Calculated properties

compound, symmetry, system, theory, remark, theoretical band gap [eV], measured
Ga2TeSe, P-6m2, +2.4% uniaxial strain along [11-20], r2SCAN+D3(BJ), -, 0.4, "GaTe0.5Se0.5 (alloy, monoclinic, C2/m): band gap = 1.8 eV (nanostructure, photoluminescence)"
BiCu2CsCl6, R-3, -3% axial strain in the [0001] direction, RS-DDH, -, 4.5, -
ordered Ga0.4Al0.6As, Cm, -2.4% axial strain along [100] at fixed cross-section, LDA, -, 1.3, -
CuDyP2, I-4m2, -, r²SCAN, -, 0.0, -
ordered In0.8Al0.2Sb, I-4m2, -, PBEsol+D3(BJ), -, 0.2, -
Co4MoTa, F-43m, in the HfMoCo4 lattice, GGA-PBEsol, -, 0.0, -
CuPt3Sr2, R-3m, -, GGA-PBEsol, -, 0.0, -
TiPt2Se5Te, Cm, on the lattice of ZrPt2Se5Te, GW (G0W0 from r2SCAN), -, 0.9, -
pyrite-type GeN2, -, under 15 GPa, DD-r2SCANH, -, 4.7, -
CaIr2As2, I4/mmm, on the lattice of SrIr2As2, HSE, -, 0.0, -
VMn2Si, Fm-3m, at 7.5 GPa, HSE, -, 0.0, -
Sc4S3O5, Cm, -, GGA-PBEsol, -, 1.4, -
SbAsO4, I41/a, -, rev-vdW-DF2, -, 2.0, -
ordered Mg0.25Hg0.5Zn0.25Te, P-4m2, in the CdHg2ZnTe4 lattice, HSE, -, 1.1, -
ordered Mo0.5W1.5O3, R3, -, MS2, -, 0.0, -
SiC (silicon carbide), P-6m2, -3% axial strain in the [0001] direction, GW (G0W0 from r2SCAN), -, 2.5, unstrained SiC (3C): band gap = 2.3 eV (indirect; same value listed for 0 K and room temperature)
TaNb, Cmme, on the lattice of TaW, GGA-PBEsol, -, 0.0, -
Mo2YSi2C, P4/mmm, -, HSE, -, 0.0, -
ordered ZnSn0.5Ge0.5N2, I-4, +1% axial strain along [001] at fixed cross-section, HSE, -, 2.0, -
InGaAl2N4, R3m, -2.4% biaxial strain in the (0001) plane, SCAN+rVV10, -, 1.3, -
KGaF4, P4/mmm, -, r²SCAN, -, 6.2, -
VMoSe4, P-6m2, -, HSE, -, 0.3, -
ordered GaP0.5As0.375Sb0.125, P3m1, -, r2SCAN+rVV10, doubtful: the gap is so narrow that the bands may be crossed or inverted, 0.0, -
SnAlCuSe4, I-4, +1% biaxial strain parallel to (001), DD-RSH-CAM, -, 2.2, unstrained SnAlCuSe4 (tetragonal): band gap = 1.9 eV